| Formula | Symmetry | Case | Functional | Remark | Result | measured |
|---|---|---|---|---|---|---|
| trigonal FeNiSbCl | P3m1, trigonal | - | DFT-PBEsol | - | magnetic moment 0.6 μB per atom | - |
| ZnIn2Se4 | I-4 | +1.5% biaxial strain in the (001) plane | hybrid DFT (HSE06) | - | calculated band gap 1.9 eV | unstrained ZnIn2Se4 (thiogallate, I-4): band gap = 1.74 eV (300 K, indirect, optical) |
| Cs2PbSnBr6 | P4/mmm | P4/mmm order with 67% unlike pairs | DFT (r2SCAN) | - | energy relative to the Fm-3m order 0.223 meV/atom | - |
| tetragonal SnNiPF | P4/mmm, tetragonal | - | DFT-PBEsol | - | lowest optical phonon at the zone centre (negative if imaginary) -138.1 cm⁻¹ | - |
| MoAg | Pm-3m | - | r2SCAN+rVV10 | - | volume 16 Å³ per atom | - |
| orthorhombic Ti2TaPd3Si3 | Amm2, orthorhombic | under +3% shear between [010] and [100] | DFT-PBEsol | - | calculated band gap 0.0 eV | - |
| rhombohedral AlIn2GaO6 | R3, rhombohedral | - | DFT (r2SCAN) | - | electron effective mass 0.25 electron masses | - |
| orthorhombic NbWMo2Se8 | Pmm2, orthorhombic | (010) in-plane biaxial strain of +0.8% | PBE+D3(BJ) | - | energy relative to the unstrained cell 1.615 meV/atom; mean in-plane stress, positive in tension 1.696 GPa | - |
| monoclinic ordered Ge1.5Si1.5N4 | Pm, monoclinic | (100) in-plane biaxial strain of +1.2% | DFT-PBE | doubtful | energy relative to the unstrained cell 3.299 meV/atom | - |
| trigonal Ge2As2Te5 | P-3m1, trigonal | - | HSE06@PBE | - | calculated band gap 0.5 eV | - |
| ordered Hf0.5Zr0.5Se2 | - | 2D sheet, +2% in-plane biaxial strain | PET-OMAD-S (machine-learned potential) | - | energy relative to the unstrained cell 6.667 meV/atom; mean in-plane stress, positive in tension 1.300 N/m | - |
| LiNbO3 | Cmcm | - | RPBE | - | formation energy -2.4 eV per atom | LiNbO3 (hexagonal, R3c): formation enthalpy = -1365.2 kJ/mol, or -2.8299 eV/atom (298 K) |
| rhombohedral GaSbTe3 | R3m, rhombohedral | - | PBE+D3(BJ) | doubtful | Drude plasma energy (in the basal plane) 3.286 eV | - |
| La2PN | P4/mmm | - | DFT-PBE | without LO-TO splitting | highest zone-center phonon 260 cm⁻¹ | - |
| trigonal tellurium | - | ε_biax = +1.5% in the (11-20) plane, all other strains zero | PBE+D3(BJ) | - | energy relative to the unstrained cell 4.538 meV/atom; mean in-plane stress, positive in tension 1.437 GPa | - |
| trigonal ordered In0.5Al0.5As | P3m1, trigonal | [0001] axis strained uniaxially by +2.4% | DFT-PBEsol | - | lattice constant a 4.128 Å; lattice constant c 27.99 Å; density 4.691 g/cm³; mean distance to the nearest neighbour 2.530 Å; shortest distance from Al to its first shell of neighbours 2.489 Å; longest distance from Al to its first shell of neighbours 2.517 Å | - |
| α-yttrium trialuminide | - | (0001) in-plane biaxial strain of -3.6% | DFT-PBEsol | - | volume 18 Å³ per atom | - |
| trigonal ScInAl2O6 | P-3m1, trigonal | +2% axial strain along [11-20] at fixed cross-section | DFT-PBEsol | - | calculated band gap 2.7 eV | - |
| hexagonal CrFeNi2P2 | P-62m, hexagonal | - | PET-OMat-S (machine-learned potential) | - | elastic constant C44 94.09 GPa | - |
| GeSb2S4 | - | sheet | vdW-DF-cx | doubtful | ionization energy 6.0 eV | - |
| TiSnS4 | - | sheet, on the lattice of ZrSnS4 | rVV10 | - | calculated band gap 0.3 eV | - |
| LaYAl2O6 | I-42m | -3.6% uniaxial strain along [100], other dimensions held | HSE06@PBE | - | calculated smallest direct gap 5.281 eV | - |
| monoclinic TiPt2PdSi4 | Pm, monoclinic | (001) in-plane biaxial strain of -3% | AM05 | - | calculated band gap 0.0 eV | - |
| tetragonal ordered PbSe0.5Te0.5 | P4mm, tetragonal | [001] axis strained uniaxially by -0.5% | DFT (r2SCAN) | - | mean transverse strain 0.044 % | - |
| cubic calcium metaniobate | Fm-3m, cubic | - | DFT-PBE | - | transverse speed of sound in a polycrystal 4.801 km/s; elastic Debye temperature 665.0 K | - |
| quartz-type gallium phosphate | - | - | PBE0@PBE | - | calculated smallest direct gap 7.699 eV | band gap = 7.1 eV |
| CrMoN2 | P3m1 | -1.5% biaxial strain in the (0001) plane | DFT-PBEsol | - | lattice constant a 2.719 Å; lattice constant c 10.84 Å; density 8.417 g/cm³; mean distance to the nearest neighbour 2.054 Å; shortest distance from Mo to its first shell of neighbours 2.101 Å; longest distance from Mo to its first shell of neighbours 2.177 Å | - |
| monoclinic Te2SiO6 | P2_1/c, monoclinic | - | MACE-MPA-0 (machine-learned potential) | - | lowest optical phonon at the zone centre (negative if imaginary) 58.15 cm⁻¹ | - |
| β′-CuZn | - | - | DFT-PBEsol | - | volume 12 Å³ per atom | volume = 12.77 Å³/atom (diffraction) |
| TbCr2Fe10 | Immm | - | DFT-PBE | 4f levels left out | calculated gap between filled and empty bands at the mesh's k-points, which can be wider than the band gap (0 if under 0.1 eV) 0.00 eV | - |
| Co5B3O9F | Cm | - | PBE+U | - | volume 10 Å³ per atom | - |
| cubic ordered Ti0.5Hf0.5O2 | F-43m, cubic | - | MACE-MPA-0 (machine-learned potential) | - | volume 28 Å³ per atom | - |